Calculated properties

Formula & Space group & System & Method & Remark & Volume [Å3/atom] & expt. \\
\hline
cassiterite (tin dioxide) & - & at 6 GPa & rigid-ion Morse (force field) & - & 11.7 & SnO2 (P42/mnm) at ambient pressure: volume = 11.92 Å³/atom (diffraction) \\
Cd3MgZn2O6 & P31m & +1% uniaxial strain along [11-20] & r²SCAN & - & 14.0 & - \\
MoTe2 & P21/m & +1% uniaxial strain along [010] & r2SCAN+D3(BJ) & - & 25.7 & unstrained MoTe2 (P63/mmc): volume = 24.96 Å³/atom (diffraction) \\
MoOS & #129 & - & PBEsol+U & doubtful: it relaxed to a cell whose proportions differ from the given one's by over 8% & 14.2 & - \\
PdFe & Pm-3m & - & GGA-PBE & not the ground state & 14.2 & - \\
GaAlAsSb & #156 & - & PET-OMAD-S (machine-learned potential) & - & 25.9 & - \\
BaMgMoWO$_{8}$ & #82 & - & BLYP & - & 14.9 & - \\
V$_{3}$Hf$_{2}$Ta$_{3}$C$_{8}$ & #6 & +1% biaxial strain parallel to (100) & PET-OMAD-S (machine-learned potential) & - & 10.7 & - \\
Cd$_{2}$Hg$_{2}$ZnTe$_{5}$ & #160 & -0.75% biaxial strain parallel to (0001) & GGA-PBEsol & - & 33.6 & - \\
KYIn$_{2}$Bi$_{2}$ & #25 & at 3 GPa & GGA-PBE & - & 29.2 & - \\
B1 zinc oxide & - & - & GGA-PBEsol & - & 9.8 & ZnO (P63mc): volume = 11.90 Å³/atom (298 K, diffraction) \\
Ag12Sn3Sb & Pmm2 & - & GGA-PBEsol & - & 18.3 & - \\
KGdO$_{2}$ & #166 & - & GGA-PBEsol & - & 16.3 & - \\
Cd4S3Se & P3m1 & - & SevenNet-l3i5 (machine-learned potential) & - & 27.1 & - \\
ZnSiN$_{2}$ (zinc silicon nitride) & #187 & - & r²SCAN & - & 11.6 & - \\
SnZnO2 & R3m & - & GGA-PBE & - & 16.3 & - \\